Computed values

We ran HSE06 hybrid DFT on SnMoO4 (P213) and found that its computed minimum direct band gap is 3.96 eV.
When PIN (R3, No. 146) is calculated with HSE06 hybrid DFT, the computed minimum direct band gap is 3.95 eV and the density ρ is 8.58 g/cm3.
When LiF (Fm-3m) is measured, the band gap is 13.6 eV (direct, at zone centre). When lithium fluoride (I41md, No. 109) is calculated with HSE06 hybrid DFT, the computed minimum direct band gap is 8.53 eV.
We ran HSE06 hybrid DFT on cubic perovskite potassium niobium oxide and found that its computed minimum direct band gap is 3.54 eV.
When TlPb2Nb3O10 (Pmc21) is calculated with r2SCAN meta-GGA, the computed minimum direct band gap is 2.66 eV.
When Be(OH)F (Pmn21) is calculated with r2SCAN meta-GGA, the computed minimum direct band gap is 7.24 eV.
When Cr2SeSCl2 (Pmm2, No. 25) is calculated with HSE06 hybrid DFT, the computed minimum direct band gap is 1.46 eV.
When BaAlH5 (Pna21, No. 33) is calculated with HSE06 hybrid DFT, the computed minimum direct band gap is 3.81 eV.
When KScO2 (P63/mmc, No. 194) is calculated with HSE06 hybrid DFT, the computed minimum direct band gap is 6.04 eV.
As measured, LiGe2N3 (Cmc21) has a band gap of 3.9 eV (powder, diffuse reflectance). We ran HSE06 hybrid DFT on LiGe2N3 (Cmc21) and found that its computed minimum direct band gap is 4.43 eV, its density ρ is 4.88 g/cm3 and its energy above the lowest-energy combination of other phases is -128 meV atom⁻¹.
When BiB3S6 (P21/c, No. 14) is calculated with HSE06 hybrid DFT, the computed minimum direct band gap is 3.15 eV.
We ran HSE06 hybrid DFT on Rb2PdH4 (I4/mmm, No. 139) and found that its computed minimum direct band gap is 3.86 eV.
When KYTe2 (R-3m, No. 166) is calculated with HSE06 hybrid DFT, the computed minimum direct band gap is 3.02 eV.
We ran HSE06 hybrid DFT on Mg2MnSbN (P4/mmm, No. 123) and found that its computed minimum direct band gap is 1.14 eV.
When BiPtNbO5 (Pm, No. 6) is calculated with HSE06 hybrid DFT, the computed minimum direct band gap is 3.06 eV.
When TlTaBr5Cl3 (P1) is calculated with HSE06 hybrid DFT, the computed minimum direct band gap is 2.81 eV and the computed Eg^SOC is 2.62 eV.
When NaCl (Fm-3m) is measured, the band gap is 8.8 eV (single crystal, approximate, from Wannier-Mott exciton series limit). We ran HSE06 hybrid DFT on zincblende table salt and found that its computed minimum direct band gap is 6.29 eV.
When Al3PS3 (Pmm2, No. 25) is calculated with HSE06 hybrid DFT, the computed minimum direct band gap is 2.71 eV, the density ρ is 2.28 g/cm3 and the energy above the lowest-energy combination of other phases is 21 meV atom⁻¹.
When Ge2(BO3)I (P321) is calculated with HSE06 hybrid DFT, the computed minimum direct band gap is 3.79 eV.
When NaDyTi2O6 (R3, No. 146) is calculated with HSE06 hybrid DFT (remark: 4f levels left out), the computed minimum direct band gap is 4.65 eV.
When Na3H3TeSe2 (P3m1, No. 156) is calculated with HSE06 hybrid DFT, the computed minimum direct band gap is 2.94 eV.
Experiment gives AgGaSe2 (I-42d) a band gap of 1.8 eV (powder, optical band gap). We ran HSE06 hybrid DFT on silver gallium diselenide (P-4m2, No. 115) and found that its computed minimum direct band gap is 0.95 eV.
We ran HSE06 hybrid DFT on Ba2MgF6 (P-3m1, No. 164) and found that its computed minimum direct band gap is 9.84 eV.
When Sr2TiSnO6 (P21/c, No. 14) is calculated with HSE06 hybrid DFT, the computed minimum direct band gap is 4.76 eV.
We ran HSE06 hybrid DFT on Cd7Te6Br2 (P-4m2, No. 115) and found that its computed minimum direct band gap is 1.64 eV.
When AlSiTe (R-3m, No. 166) is calculated with HSE06 hybrid DFT, the computed minimum direct band gap is 1.94 eV.
We ran HSE06 hybrid DFT on rubidium tin triiodide (R3c, No. 161) and found that its computed minimum direct band gap is 1.17 eV.
We ran HSE06 hybrid DFT on I-copper tungsten selenide and found that its computed minimum direct band gap is 2.28 eV.
When TlInI2 (R-3m, No. 166) is calculated with HSE06+D3, the computed minimum direct band gap is 1.91 eV, the density ρ is 5.87 g/cm3 and the energy above the lowest-energy combination of other phases is 42 meV atom⁻¹.
We ran HSE06 hybrid DFT on Ca2ScSbO6 (R3, No. 146) and found that its computed minimum direct band gap is 5.97 eV and its density ρ is 4.61 g/cm3.
When KAlTe2 (C2/c, No. 15) is calculated with HSE06 hybrid DFT, the computed minimum direct band gap is 2.82 eV and the computed Eg^SOC is 2.74 eV.
We ran HSE06 hybrid DFT on LuCu2Se2I (R-3m, No. 166) and found that its computed minimum direct band gap is 2.12 eV, its density ρ is 6.32 g/cm3 and its energy above the lowest-energy combination of other phases is 100 meV atom⁻¹.